{"formula": "NaZrTaV2Ge2O", "sg": "P4/nmm", "xc": "a learned potential, on a structure that the potential relaxed and DFT didn't", "volume of the MLFF-optimized structure without DFT optimization [Å3/atom]": 15.71, "MLIP formation energy (MLIP-relaxed structure, no DFT relaxation) [eV atom⁻¹]": -0.981, "MLIP energy above competing phases (MLIP-relaxed structure, no DFT relaxation) [meV atom⁻¹]": 138}
{"formula": "KCo2Al9", "sg": "P6/mmm", "xc": "a learned potential, on a structure that the potential relaxed and DFT didn't", "volume of the MLFF-optimized structure without DFT optimization [Å3/atom]": 17.59, "MLIP formation energy (MLIP-relaxed structure, no DFT relaxation) [eV atom⁻¹]": -0.295, "MLIP energy above competing phases (MLIP-relaxed structure, no DFT relaxation) [meV atom⁻¹]": -1}
{"formula": "Zr3Nb4C5", "sg": "P-1", "xc": "a learned potential, on a structure that the potential relaxed and DFT didn't", "volume of the MLFF-optimized structure without DFT optimization [Å3/atom]": 13.62, "MLIP formation energy (MLIP-relaxed structure, no DFT relaxation) [eV atom⁻¹]": -0.781, "MLIP energy above competing phases (MLIP-relaxed structure, no DFT relaxation) [meV atom⁻¹]": 43}
{"formula": "BiPdI", "sg": "P3m1", "xc": "a learned potential, on a structure that the potential relaxed and DFT didn't", "volume of the MLFF-optimized structure without DFT optimization [Å3/atom]": 26.92, "MLIP formation energy (MLIP-relaxed structure, no DFT relaxation) [eV atom⁻¹]": -0.269, "MLIP energy above competing phases (MLIP-relaxed structure, no DFT relaxation) [meV atom⁻¹]": 76}
{"formula": "KHf4Ta2B8Bi3", "sg": "P-3m1", "xc": "a learned potential, on a structure that the potential relaxed and DFT didn't", "volume of the MLFF-optimized structure without DFT optimization [Å3/atom]": 15.82, "MLIP formation energy (MLIP-relaxed structure, no DFT relaxation) [eV atom⁻¹]": -0.681, "MLIP energy above competing phases (MLIP-relaxed structure, no DFT relaxation) [meV atom⁻¹]": 145}
{"formula": "Mg2Ir3Zn", "sg": "P63/mmc", "xc": "a learned potential, on a structure that the potential relaxed and DFT didn't", "volume of the MLFF-optimized structure without DFT optimization [Å3/atom]": 15.90, "MLIP formation energy (MLIP-relaxed structure, no DFT relaxation) [eV atom⁻¹]": -0.214, "MLIP energy above competing phases (MLIP-relaxed structure, no DFT relaxation) [meV atom⁻¹]": 77}
{"formula": "K2PtGeTe4", "sg": "I4/mcm", "xc": "a learned potential, on a structure that the potential relaxed and DFT didn't", "volume of the MLFF-optimized structure without DFT optimization [Å3/atom]": 31.08, "MLIP formation energy (MLIP-relaxed structure, no DFT relaxation) [eV atom⁻¹]": -0.631, "MLIP energy above competing phases (MLIP-relaxed structure, no DFT relaxation) [meV atom⁻¹]": 78}
{"formula": "Re6PtC3", "sg": "P-6m2", "xc": "a learned potential, on a structure that the potential relaxed and DFT didn't", "volume of the MLFF-optimized structure without DFT optimization [Å3/atom]": 11.83, "MLIP formation energy (MLIP-relaxed structure, no DFT relaxation) [eV atom⁻¹]": 0.007, "MLIP energy above competing phases (MLIP-relaxed structure, no DFT relaxation) [meV atom⁻¹]": 120}
{"formula": "NaSr5Si2F", "sg": "I4/mcm", "xc": "a learned potential, on a structure that the potential relaxed and DFT didn't", "volume of the MLFF-optimized structure without DFT optimization [Å3/atom]": 32.91, "MLIP formation energy (MLIP-relaxed structure, no DFT relaxation) [eV atom⁻¹]": -0.887, "MLIP energy above competing phases (MLIP-relaxed structure, no DFT relaxation) [meV atom⁻¹]": 108}
{"formula": "Ag45Bi30As2", "sg": "P-1", "xc": "a learned potential, on a structure that the potential relaxed and DFT didn't", "volume of the MLFF-optimized structure without DFT optimization [Å3/atom]": 23.61, "MLIP formation energy (MLIP-relaxed structure, no DFT relaxation) [eV atom⁻¹]": 0.031, "MLIP energy above competing phases (MLIP-relaxed structure, no DFT relaxation) [meV atom⁻¹]": 31}
{"formula": "CuMoO3", "sg": "C2/m", "xc": "a learned potential, on a structure that the potential relaxed and DFT didn't", "volume of the MLFF-optimized structure without DFT optimization [Å3/atom]": 12.86, "MLIP formation energy (MLIP-relaxed structure, no DFT relaxation) [eV atom⁻¹]": -1.504, "MLIP energy above competing phases (MLIP-relaxed structure, no DFT relaxation) [meV atom⁻¹]": 63}
{"formula": "ScWN3", "sg": "R3c", "xc": "a learned potential, on a structure that the potential relaxed and DFT didn't", "volume of the MLFF-optimized structure without DFT optimization [Å3/atom]": 11.48, "MLIP formation energy (MLIP-relaxed structure, no DFT relaxation) [eV atom⁻¹]": -0.924, "MLIP energy above competing phases (MLIP-relaxed structure, no DFT relaxation) [meV atom⁻¹]": 118}
{"formula": "ordered Cs0.5Li0.5CuTe2", "sg": "I-42m", "xc": "a learned potential, on a structure that the potential relaxed and DFT didn't", "volume of the MLFF-optimized structure without DFT optimization [Å3/atom]": 32.66, "MLIP formation energy (MLIP-relaxed structure, no DFT relaxation) [eV atom⁻¹]": -0.466, "MLIP energy above competing phases (MLIP-relaxed structure, no DFT relaxation) [meV atom⁻¹]": 104}
{"formula": "CoZn2", "sg": "Fd-3m", "xc": "a learned potential, on a structure that the potential relaxed and DFT didn't", "volume of the MLFF-optimized structure without DFT optimization [Å3/atom]": 13.21, "MLIP formation energy (MLIP-relaxed structure, no DFT relaxation) [eV atom⁻¹]": 0.004, "MLIP energy above competing phases (MLIP-relaxed structure, no DFT relaxation) [meV atom⁻¹]": 104}
{"formula": "Ti2AgN", "sg": "P-3m1", "xc": "a learned potential, on a structure that the potential relaxed and DFT didn't", "volume of the MLFF-optimized structure without DFT optimization [Å3/atom]": 13.45, "MLIP formation energy (MLIP-relaxed structure, no DFT relaxation) [eV atom⁻¹]": -0.943, "MLIP energy above competing phases (MLIP-relaxed structure, no DFT relaxation) [meV atom⁻¹]": 58}
{"formula": "KBa3CaTa3N8", "sg": "P21/c", "xc": "a learned potential, on a structure that the potential relaxed and DFT didn't", "volume of the MLFF-optimized structure without DFT optimization [Å3/atom]": 18.74, "MLIP formation energy (MLIP-relaxed structure, no DFT relaxation) [eV atom⁻¹]": -1.094, "MLIP energy above competing phases (MLIP-relaxed structure, no DFT relaxation) [meV atom⁻¹]": 64}
{"formula": "CsPd2AsS", "sg": "Cmcm", "xc": "a learned potential, on a structure that the potential relaxed and DFT didn't", "volume of the MLFF-optimized structure without DFT optimization [Å3/atom]": 23.60, "MLIP formation energy (MLIP-relaxed structure, no DFT relaxation) [eV atom⁻¹]": -0.510, "MLIP energy above competing phases (MLIP-relaxed structure, no DFT relaxation) [meV atom⁻¹]": 246}
{"formula": "Mg2Pd2In", "sg": "P4/mbm", "xc": "a learned potential, on a structure that the potential relaxed and DFT didn't", "volume of the MLFF-optimized structure without DFT optimization [Å3/atom]": 17.42, "MLIP formation energy (MLIP-relaxed structure, no DFT relaxation) [eV atom⁻¹]": -0.610, "MLIP energy above competing phases (MLIP-relaxed structure, no DFT relaxation) [meV atom⁻¹]": 29}
{"formula": "CsScO2", "sg": "P21/m", "xc": "a learned potential, on a structure that the potential relaxed and DFT didn't", "volume of the MLFF-optimized structure without DFT optimization [Å3/atom]": 16.60, "MLIP formation energy (MLIP-relaxed structure, no DFT relaxation) [eV atom⁻¹]": -2.930, "MLIP energy above competing phases (MLIP-relaxed structure, no DFT relaxation) [meV atom⁻¹]": 55}
{"formula": "HfSb2", "sg": "C2/m", "measured": "HfSb2 (Pnnm): volume 24.00 Å³/atom (diffraction)", "xc": "a learned potential, on a structure that the potential relaxed and DFT didn't", "volume of the MLFF-optimized structure without DFT optimization [Å3/atom]": 24.05, "MLIP formation energy (MLIP-relaxed structure, no DFT relaxation) [eV atom⁻¹]": -0.416, "MLIP energy above competing phases (MLIP-relaxed structure, no DFT relaxation) [meV atom⁻¹]": 142}
{"formula": "BaZn2As2O8", "sg": "R-3", "measured": "BaZn2As2O8 (P21/c): volume 15.90 Å³/atom (diffraction)", "xc": "a learned potential, on a structure that the potential relaxed and DFT didn't", "volume of the MLFF-optimized structure without DFT optimization [Å3/atom]": 12.82, "MLIP formation energy (MLIP-relaxed structure, no DFT relaxation) [eV atom⁻¹]": -2.034, "MLIP energy above competing phases (MLIP-relaxed structure, no DFT relaxation) [meV atom⁻¹]": 11}
{"formula": "MnNb2O6", "sg": "P21/c", "measured": "MnNb2O6 (Pbcn): volume 11.73 Å³/atom (diffraction)", "xc": "a learned potential, on a structure that the potential relaxed and DFT didn't", "volume of the MLFF-optimized structure without DFT optimization [Å3/atom]": 11.55, "MLIP formation energy (MLIP-relaxed structure, no DFT relaxation) [eV atom⁻¹]": -2.707, "MLIP energy above competing phases (MLIP-relaxed structure, no DFT relaxation) [meV atom⁻¹]": 60}
{"formula": "Ca2CuAlO4", "sg": "P4/mmm", "xc": "a learned potential, on a structure that the potential relaxed and DFT didn't", "volume of the MLFF-optimized structure without DFT optimization [Å3/atom]": 12.59, "MLIP formation energy (MLIP-relaxed structure, no DFT relaxation) [eV atom⁻¹]": -2.792, "MLIP energy above competing phases (MLIP-relaxed structure, no DFT relaxation) [meV atom⁻¹]": 70}
{"formula": "ScHfW3C5", "sg": "P63mc", "xc": "a learned potential, on a structure that the potential relaxed and DFT didn't", "volume of the MLFF-optimized structure without DFT optimization [Å3/atom]": 10.83, "MLIP formation energy (MLIP-relaxed structure, no DFT relaxation) [eV atom⁻¹]": -0.435, "MLIP energy above competing phases (MLIP-relaxed structure, no DFT relaxation) [meV atom⁻¹]": 59}